Computed values

Crystal & Space group & Case & Theory & Remark & Result & experiment \\
\hline
RbTlBa$_2$Cl$_6$ & No. 146 & - & r2SCAN & - & static dielectric constant 7.1 & - \\
WRuIrCo & No. 47 & - & HSE06 & - & shear sound speed (polycrystalline) 3.595 km/s; Debye characteristic temperature from elastic data 502.7 K & - \\
BiSb$_3$O$_8$ & No. 5 & +3% (001) biaxial strain, out-of-plane dimension fixed & r2SCAN+D4 & - & calculated minimum direct energy gap 2.741 eV & - \\
MgLuScIn & F-43m & - & HSE06 & - & calculated bandgap 0.00 eV & - \\
rock-salt SrO & Fm-3m & - & SCAN+rVV10 & - & enthalpy of formation -3.09 eV atom⁻¹ & formation enthalpy -590.4 kJ/mol (298 K) \\
Ba2CuAu & P63/mmc & - & HSE06 & - & calculated bandgap 0.00 eV & - \\
TiTa$_2$W$_3$ & No. 35 & - & LDA & - & V/N 16.0 A^3/atom & - \\
As$_2$SSe$_2$ & No. 166 & -2.25% (0001) biaxial strain, out-of-plane dimension fixed & r2SCAN+D3(BJ) & - & strain energy E$_s$ 11.95 meV atom⁻¹; mean in-plane stress σ$_∥$ (positive = tensile) -3.984 GPa & - \\
Sn$_3$NiN & No. 63 & - & HSE06 & - & calculated bandgap 0.00 eV & - \\
BiTaO4 & Cmc21 & - & HSE06 & - & calculated bandgap 4.11 eV & BiTaO4 (P-1): band gap 3.06 eV (powder, UV-vis diffuse reflectance) \\
La$_6$Sb$_3$Se$_2$S & No. 12 & - & optB88-vdW & - & D(E) averaged from about 0.4 eV below to about 0.4 eV above E$_F$ 0.491 states/eV per atom & - \\
P$_2$Sb$_2$S$_3$ & No. 166 & - & HSE06+D3(BJ) & without LO-TO splitting & maximum zone-center phonon frequency (no LO-TO splitting) 475 cm^-1 & - \\